Simulation summary

orthorhombic Mg2RuB2 (Immm) / r²SCAN / atomic volume: 11.8 A^3/atom
La5Fe2O12 (C2) / r²SCAN+U / atomic volume: 14.9 A^3/atom
tetragonal AgZnAsS4 (I-4) / r²SCAN / atomic volume: 23.1 A^3/atom
trigonal La3Ir5Si (P-3m1) / GGA-PBE / atomic volume: 19.0 A^3/atom
hexagonal Pd2PbBi (P-6m2) / r²SCAN / atomic volume: 22.3 A^3/atom
B2CSe (I-42d) / r²SCAN / atomic volume: 9.8 A^3/atom
tetragonal Ru2VGa (P4/mmm) / r²SCAN / atomic volume: 13.4 A^3/atom
tetragonal BaCaAl2O5 (P4/mmm) / GGA-PBE / atomic volume: 12.1 A^3/atom
rhombohedral RbScTiO4 (R-3) / r²SCAN+rVV10 / atomic volume: 17.2 A^3/atom
tetragonal U2N2Te (I4/mmm) / GGA-PBE / atomic volume: 19.1 A^3/atom [expt.: volume = 19.73 Å³/atom (diffraction)]
monoclinic As4OS5 (Cm) / r²SCAN+D4 / atomic volume: 25.4 A^3/atom
monoclinic MnV2O6 (C2) / r²SCAN / atomic volume: 22.9 A^3/atom [expt.: MnV2O6 (C2/m): volume = 11.39 Å³/atom (diffraction)]
tetragonal Li2CaOs2O7 (I4/mmm) / r²SCAN / atomic volume: 11.0 A^3/atom
tetragonal SmPd5Si (P4/mmm) / GGA-PBE / atomic volume: 17.0 A^3/atom
orthorhombic K2PtBi (Cmcm) / r²SCAN / atomic volume: 32.3 A^3/atom
K2CuCl4·2H2O (P42/mnm) / r²SCAN+rVV10 / atomic volume: 16.2 A^3/atom [expt.: volume = 17.06 Å³/atom (diffraction)]
orthorhombic VCr2B2C (Cmmm) / r²SCAN / atomic volume: 8.6 A^3/atom
triclinic Cs3MnO2(SeO3) (P-1) / PBE+U / atomic volume: 25.1 A^3/atom
hexagonal RbTaF6 (P6_3/mmc) / r²SCAN / atomic volume: 26.1 A^3/atom
K2ThBi2 (R-3m) / r²SCAN+rVV10 / atomic volume: 40.1 A^3/atom
K4Ti2Ta2O11 (R-3m) / r²SCAN / atomic volume: 14.5 A^3/atom
Sr2AgO3 (Immm) / HSE / atomic volume: 15.7 A^3/atom
hexagonal SiO2 (P6_1) / r²SCAN / atomic volume: 16.5 A^3/atom [expt.: SiO2 (P3221): volume = 12.57 Å³/atom (diffraction)]
SrMgAl (P-62m) / r²SCAN / atomic volume: 29.0 A^3/atom
rhombohedral Ba3WO3(BO3)2 (R3m) / r²SCAN / atomic volume: 13.7 A^3/atom
MnAl3O6 (P-1) / GGA-PBE / atomic volume: 10.2 A^3/atom
elpasolite Cs2NaLaI6 / GGA-PBE / atomic volume: 50.5 A^3/atom
tetragonal LaFe3N4 (I-42m) / r²SCAN / atomic volume: 12.4 A^3/atom
rhombohedral La2I3 (R-3m) / GGA-PBE / atomic volume: 40.9 A^3/atom
tetragonal NiHfO2F2 (I4_1md) / r²SCAN+U / atomic volume: 12.2 A^3/atom
orthorhombic Sr2FeNbO6 (Cmmm) / r²SCAN+U / atomic volume: 12.7 A^3/atom
hexagonal CsKSe (P6_3/mmc) / r²SCAN+rVV10 / atomic volume: 35.1 A^3/atom